First-principles data

Al3P2Sb (I-4m2, tetragonal), biaxial ε∥ = -2%, (001) plane by GGA-PBEsol => volume 22.6 Å³/atom
Hf2ZrVN4 (P3m1) by r²SCAN => volume 11.0 Å³/atom
In5AlAs6 (P3m1), -2.25% uniaxial strain along [1-100] by HSE06 => volume 27.2 Å³/atom
zirconium diselenide (I-42d, tetragonal) by LDA => volume 29.4 Å³/atom
AuAgIn3Sn (Pmm2, orthorhombic) by HISS => volume 24.1 Å³/atom
Al6GaP4As3 (R3m, rhombohedral) by r2SCAN+D3(BJ)-ATM => volume 21.3 Å³/atom
ordered Mg0.75Cd0.25Se0.5Te0.5 (R3m, rhombohedral) by r2SCAN+SOC => volume 30.5 Å³/atom
RbK2LaBr6 (R3, rhombohedral), biaxial ε∥ = +1%, (0001) plane by MACE-MPA-0+D3(BJ) (machine-learned potential) => volume 41.1 Å³/atom
VWGe4 (C2/m, monoclinic) by GGA-PBEsol => volume 14.6 Å³/atom
ScBi3As4O16 (P2, monoclinic) by SevenNet-0 (machine-learned potential) => volume 13.0 Å³/atom
Ag2Sb (Fm-3m, cubic) by GGA-PBEsol => volume 22.4 Å³/atom
Sb2Te3 (C2/m) by rVV10 => volume 34.8 Å³/atom [experiment: Sb2Te3 (R-3m): volume = 31.97 Å³/atom (302 K, diffraction)]
LiBiTe2 (R-3m, rhombohedral) by PET-OMAD-S (machine-learned potential) => volume 28.4 Å³/atom
tin diselenide (P6_3/mmc, hexagonal) by PBEsol+D3(BJ) => volume 23.1 Å³/atom [experiment: SnSe2 (P-3m1): volume = 25.64 Å³/atom (diffraction)]
Fr2WOCl5 (I4mm) by HSE12 => volume 32.5 Å³/atom
Hf2CrMn3 (R-3m, rhombohedral), [1-100] axis strained uniaxially by +1.5% by GGA-PBEsol => volume 13.9 Å³/atom
zinc metagermanate ilmenite by optB88-vdW => volume 10.4 Å³/atom
CoSn2 (Fm-3m), -0.5% biaxial strain in the (001) plane by SCAN+rVV10 => volume 18.9 Å³/atom [experiment: unstrained CoSn2 (I4/mcm): volume = 18.42 Å³/atom (diffraction)]
LiNaNb2S6 (Pmm2) by r²SCAN => volume 25.5 Å³/atom
CuNi4AlP (P4/mmm, tetragonal) by rVV10 => volume 12.0 Å³/atom
Ga2GeS (R-3m, rhombohedral) by LDA => volume 17.6 Å³/atom
TaAu (P4/nmm) by LDA => volume 16.9 Å³/atom
ordered Mg0.5Zn0.5Sr (Fm-3m, cubic) by GGA-PBEsol => volume 31.4 Å³/atom
Hf3ZrCN3 (Pm-3m), +0.8% biaxial strain in the (110) plane by GGA-PBEsol => volume 11.8 Å³/atom